First-principles data

* MgZn3O4 (space group R3m, no. 160): an optimally tuned hybrid with spin-orbit coupling calculated E_gap 3.98 eV; vs measured: MgZn3O4 (alloy, P63mc): band gap = 3.83 eV (film, optical absorption)
* YSc2Rh (space group Pnma): r2SCAN site magnetic moment (max.) 0.08 μB, magnetization 0.07 T, magnitude of the spin polarisation of the Fermi-level density of states 11 %